K2Au2SnS4 [P-1, No. 2] | SCAN | cell parameter a 7.311 angstrom | b lattice parameter 8.205 angstrom | c-axis lattice parameter 9.224 angstrom | angle between the b and c axes 71.87 degrees | interaxial angle β 82.65 degrees | interaxial angle gamma 69.02 degrees
rock-salt BaO [Fm-3m, No. 225] | PBE | second-order elastic constant C33 116 GPa | second-order elastic constant C44 35.6 GPa | second-order elastic constant C66 35.6 GPa; vs measured: C44 34 GPa (single crystal, single-crystal ultrasonics)
tetragonal LaC2 | r2SCAN0 | cell parameter a 3.950 angstrom | c-axis lattice parameter 6.553 angstrom; vs measured: a = 3.93, c = 6.56 Å (C11)
NiTa2O6 [P42/mnm] | vdW-DF3-opt2 | m_spin(Ni) 1.52 μB; vs measured: ordered moment 1.93 μB (for Ni, at 2 K, by neutron diffraction, on a powder)
Heusler Rh2MnSn [Fm-3m, No. 225] | r2SCANh | volume 15 Å3/atom; vs measured: volume 15.27 Å³/atom (diffraction)
Rb3Ti3O(PO4)3(P2O7) [Pca21, No. 29] | RPBE | cell parameter a 18.904 angstrom | b lattice parameter 6.428 angstrom | c-axis lattice parameter 15.256 angstrom; vs measured: a = 18.297, b = 6.304, c = 14.794 Å (orthorhombic, single crystal, 296.15 K, single-crystal XRD, on the paper's own axes)
half-Heusler HfPdSn | B3LYP | calculated smallest direct gap 2.13 eV
CaAlSiN3 [Cc, No. 9] | r2SCAN+D4 | heat of formation -1.6 eV/atom